Calculated properties

With DFT-PBEsol, we obtain for perovskite RbUO3 a maximum site-projected spin moment of 0.851 Bohr magnetons. Experimentally, RbUO3 (Pm-3m) has an ordered moment of 0.2 μB (for U, low-temperature neutron powder diffraction). With hybrid DFT (HSE06), we obtain for the (001) surface plane of NiBi2O6 (nickel bismuth oxide) (space group P42/mnm) (film thickness 19.5 Å) (remark: doubtful) a maximum site-projected spin moment of 1.658 Bohr magnetons. With hybrid DFT (HSE06), we obtain for Cr2MnZnF8 (chromium manganese zinc fluoride) (space group C2/m) (remark: not the ground state) a maximum site-projected spin moment of 4.421 Bohr magnetons. With TPSS, we obtain for N substituting for O (site 5 of 6) in Cd3InGaO6 (space group R3m) (16.7% N) (remark: doubtful: differences from other cells or methods may come from unequal k-meshes, smearings or other settings) a maximum site-projected spin moment of 0.606 Bohr magnetons. Calculations on Rb2KVOF5 (space group I4mm) with DFT-PBEsol yield a maximum site-projected spin moment of 0.990 Bohr magnetons. Calculations on Mg2InCr3S8 (space group R-3m) with DFT (r2SCAN) (remark: not the ground state) yield a maximum site-projected spin moment of 2.921 Bohr magnetons. With DFT (LDA), we obtain for Ca2MnI6 (calcium manganese iodide) (space group R-3) a maximum site-projected spin moment of 4.293 Bohr magnetons. Calculations on Ba2LaRuO6 (barium lanthanum ruthenium oxide) (space group Fm-3m) with HISS (remark: not the ground state) yield a maximum site-projected spin moment of 2.009 Bohr magnetons. In experiments on Ba2LaRuO6 (P-1), the ordered moment is 1.96 μB (powder, for Ru, neutron diffraction). With rVV10+SOC, we obtain for an ultrathin sheet of Li2UBr6 (lithium uranium bromide) (space group P-31c) (N = 2 layers) (remark: not the ground state) a maximum site-projected spin moment of 1.852 Bohr magnetons and a largest magnitude of the atomic orbital moment μL of 1.604 Bohr magnetons. Calculations on Au at the Mg position (5-fold site) in Mg3BN3 (space group P4/mmm) (1 in every 24 substituted) with DFT (r2SCAN) yield a maximum site-projected spin moment of 0.153 Bohr magnetons. Calculations on GdBi2O4Cl (space group P4/mmm) with DFT (r2SCAN) yield a maximum site-projected spin moment of 6.883 Bohr magnetons. With rVV10, we obtain for an ultrathin sheet of CrSeI (space group Pmmn) (N = 2 layers) a maximum site-projected spin moment of 2.948 Bohr magnetons. Calculations on Ba2CuGe2O7 (space group P-421m) with r²SCAN+rVV10 yield a maximum site-projected spin moment of 0.695 Bohr magnetons. With DFT-PBEsol, we obtain for Nb at the Si position (site 2 of 4) in SiO2 (space group P1) (with 12.5% niobium) (remark: doubtful: differences from other cells or methods may come from unequal k-meshes, smearings or other settings) a maximum site-projected spin moment of 0.438 Bohr magnetons. With DFT-PBEsol, we obtain for the (001) surface plane of wolframite-type FeVO4 (film thickness 9.5 Å) (remark: not the ground state) a maximum site-projected spin moment of 3.662 Bohr magnetons. With HISS, we obtain for CsFeGaF6 (cesium iron gallium fluoride) (space group P312) a maximum site-projected spin moment of 3.657 Bohr magnetons.